First-principles data

Crystal	Symmetry	Case	Theory	Remark	Result	lab value
intermetallic Ni$_{12}$HgAl$_3$	P4/mmm, tetragonal	-	PET-OMat-S (machine-learned potential)	-	modulus of rigidity (Hill average) 71.18 GPa; Hill-averaged Young's modulus 188.2 GPa; elastic stiffness c11 230.5 GPa; elastic stiffness c12 150.0 GPa; elastic stiffness c13 150.0 GPa; elastic stiffness c33 226.2 GPa	-
Fe2PdNiB4	Pm	-	MACE-MPA-0 (machine-learned potential)	-	modulus of rigidity (Hill average) 94.14 GPa; Hill-averaged Young's modulus 248.8 GPa	-
HgPbSeTe	R3m, rhombohedral	-	SevenNet-0 (machine-learned potential)	-	modulus of rigidity (Hill average) 4.84 GPa; Hill-averaged Young's modulus 13.76 GPa; elastic stiffness c11 36.98 GPa; elastic stiffness c12 25.86 GPa; elastic stiffness c13 24.88 GPa; elastic stiffness c33 43.87 GPa	-
SnSi$_2$O$_6$	C2, monoclinic	-	LDA	-	modulus of rigidity (Hill average) 24.37 GPa; Hill-averaged Young's modulus 60.60 GPa; Poisson's ratio (Voigt–Reuss–Hill average) 0.243; longitudinal wave velocity of the polycrystalline aggregate 4.319 km s⁻¹; transverse elastic wave velocity in the polycrystal 2.516 km s⁻¹	-
silver gold scandium oxide (AgAuSc$_2$O$_4$)	P$\bar{6}$m2, hexagonal	-	MACE-MPA-0 (machine-learned potential)	-	modulus of rigidity (Hill average) 35.76 GPa; Hill-averaged Young's modulus 97.46 GPa; elastic stiffness c11 180.4 GPa; elastic stiffness c12 64.25 GPa; elastic stiffness c13 80.35 GPa; elastic stiffness c33 282.9 GPa	-
Ba2SrSn3O9	Cmmm	-	rigid-ion Morse (force field)	-	modulus of rigidity (Hill average) 91.69 GPa; Hill-averaged Young's modulus 229.5 GPa; Poisson's ratio (Voigt–Reuss–Hill average) 0.252; longitudinal wave velocity of the polycrystalline aggregate 6.332 km s⁻¹; transverse elastic wave velocity in the polycrystal 3.647 km s⁻¹; Debye characteristic temperature from elastic data 502.1 K	-
aluminum iron silicide (AlFe$_2$Si)	Fm$\bar{3}$m, cubic	-	PBEsol	doubtful	modulus of rigidity (Hill average) 136.0 GPa; Hill-averaged Young's modulus 342.2 GPa; elastic stiffness c11 386.3 GPa; Poisson's ratio (Voigt–Reuss–Hill average) 0.258; longitudinal wave velocity of the polycrystalline aggregate 8.028 km s⁻¹; transverse elastic wave velocity in the polycrystal 4.584 km s⁻¹	-
AlSrGeH	P3m1, trigonal	-	r2SCAN	-	modulus of rigidity (Hill average) 43.27 GPa; Hill-averaged Young's modulus 102.5 GPa; elastic stiffness c11 144.3 GPa; elastic stiffness c12 36.99 GPa; elastic stiffness c13 21.19 GPa	-
intermetallic LiNi$_2$Tl	P6$_3$/mmc, hexagonal	-	SevenNet-l3i5 (machine-learned potential)	-	modulus of rigidity (Hill average) 27.90 GPa; Hill-averaged Young's modulus 74.72 GPa; elastic stiffness c11 101.4 GPa; elastic stiffness c12 56.47 GPa; elastic stiffness c13 55.76 GPa; elastic stiffness c33 177.1 GPa	-
Zn$_5$CdS$_3$Se$_3$	Cm, monoclinic	-	SevenNet-0 (machine-learned potential)	-	modulus of rigidity (Hill average) 23.06 GPa; Hill-averaged Young's modulus 61.27 GPa	-
ordered Sn$_{0.125}$Ge$_{0.875}$	P$\bar{4}$3m, cubic	using the SnSi$_7$ cell parameters	PET-OMAD-S (machine-learned potential)	-	modulus of rigidity (Hill average) 32.61 GPa; Hill-averaged Young's modulus 88.32 GPa; elastic stiffness c11 130.2 GPa; elastic stiffness c12 86.17 GPa; elastic stiffness c44 42.44 GPa; Poisson's ratio (Voigt–Reuss–Hill average) 0.354	-
ordered SnSe$_{0.4}$Te$_{0.6}$	R$\bar{3}$m, rhombohedral	-	PET-OMat-S (machine-learned potential)	-	modulus of rigidity (Hill average) 20.51 GPa; Hill-averaged Young's modulus 52.60 GPa; elastic stiffness c11 66.21 GPa; elastic stiffness c12 20.76 GPa; elastic stiffness c13 33.72 GPa; elastic stiffness c33 53.89 GPa	-
ordered Ba$_2$Zn$_{0.5}$Cd$_{0.5}$Sn	R$\bar{3}$m, rhombohedral	-	SevenNet-0 (machine-learned potential)	-	modulus of rigidity (Hill average) 6.47 GPa; Hill-averaged Young's modulus 17.53 GPa; elastic stiffness c11 32.13 GPa; elastic stiffness c12 15.55 GPa; elastic stiffness c13 12.55 GPa; elastic stiffness c33 35.40 GPa	-
GeHf$_2$O$_6$	C2, monoclinic	-	MACE-MPA-0 (machine-learned potential)	-	modulus of rigidity (Hill average) 12.64 GPa; Hill-averaged Young's modulus 31.53 GPa; Poisson's ratio (Voigt–Reuss–Hill average) 0.248; longitudinal wave velocity of the polycrystalline aggregate 2.824 km s⁻¹; transverse elastic wave velocity in the polycrystal 1.635 km s⁻¹; Debye characteristic temperature from elastic data 197.4 K	-
mercury indium gallium sulfide (HgInGaS$_4$)	Aem2, orthorhombic	-	PET-OMat-S (machine-learned potential)	-	modulus of rigidity (Hill average) 15.78 GPa; Hill-averaged Young's modulus 40.43 GPa	-
aluminum tantalum carbide (AlTa$_2$C$_3$)	Cmcm, orthorhombic	-	PET-OMat-S (machine-learned potential)	-	modulus of rigidity (Hill average) 192.3 GPa; Hill-averaged Young's modulus 467.0 GPa	-
Ga$_3$PAsSb	Imm2, orthorhombic	-	PBEsol	-	modulus of rigidity (Hill average) 40.19 GPa; Hill-averaged Young's modulus 100.4 GPa; Poisson's ratio (Voigt–Reuss–Hill average) 0.249; hardness (Vickers, empirical estimate) 6.068 GPa; longitudinal wave velocity of the polycrystalline aggregate 4.843 km s⁻¹	-
intermetallic PtCu$_3$Al$_8$	C222, orthorhombic	-	PET-OMAD-S (machine-learned potential)	-	modulus of rigidity (Hill average) 31.88 GPa; Hill-averaged Young's modulus 87.20 GPa	-
Ba2ScTaO6	P4/mmm	-	MACE-MPA-0 (machine-learned potential)	-	modulus of rigidity (Hill average) 90.90 GPa; Hill-averaged Young's modulus 226.1 GPa; elastic stiffness c11 290.3 GPa; elastic stiffness c12 90.57 GPa; elastic stiffness c13 81.44 GPa; elastic stiffness c33 242.4 GPa	-
elemental silicon (Si)	-	-	LDA	-	modulus of rigidity (Hill average) 65.84 GPa; Hill-averaged Young's modulus 161.0 GPa; elastic stiffness c11 163.9 GPa; elastic stiffness c12 63.08 GPa; elastic stiffness c44 78.70 GPa	shear modulus 66.6 GPa (isotropic aggregate from single-crystal elastic constants), Young's modulus 165 GPa, C11 165.6 GPa (298 K), C12 64 GPa (cubic, single crystal, 298 K), C44 79.6 GPa (cubic, single crystal, 298 K)
zinc nickel oxide (Zn$_2$NiO$_3$)	P$\bar{3}$m1, trigonal	using the Mn$_2$NiO$_3$ cell parameters	PBE	-	modulus of rigidity (Hill average) 52.09 GPa; Hill-averaged Young's modulus 139.6 GPa; elastic stiffness c11 227.1 GPa; elastic stiffness c12 113.2 GPa; elastic stiffness c13 99.39 GPa; elastic stiffness c33 227.7 GPa	-
Hf2Ti6CN3	C2/m	-	PET-MAD-S 1.6 (machine-learned potential)	-	modulus of rigidity (Hill average) 102.0 GPa; Hill-averaged Young's modulus 257.8 GPa; Poisson's ratio (Voigt–Reuss–Hill average) 0.264; longitudinal wave velocity of the polycrystalline aggregate 6.600 km s⁻¹; transverse elastic wave velocity in the polycrystal 3.739 km s⁻¹; Debye characteristic temperature from elastic data 523.2 K	-
B2 AuMg	Pm$\bar{3}$m, cubic	-	PET-MAD-S 1.6 (machine-learned potential)	-	modulus of rigidity (Hill average) 29.06 GPa; Hill-averaged Young's modulus 77.34 GPa; elastic stiffness c11 92.19 GPa; elastic stiffness c12 68.05 GPa; elastic stiffness c44 51.61 GPa; Poisson's ratio (Voigt–Reuss–Hill average) 0.331	-
intermetallic PbAl$_2$	Immm, orthorhombic	-	PET-MAD-S 1.6 (machine-learned potential)	-	modulus of rigidity (Hill average) 12.64 GPa; Hill-averaged Young's modulus 35.08 GPa; Poisson's ratio (Voigt–Reuss–Hill average) 0.388; longitudinal wave velocity of the polycrystalline aggregate 3.225 km s⁻¹; transverse elastic wave velocity in the polycrystal 1.378 km s⁻¹; Debye characteristic temperature from elastic data 166.2 K	-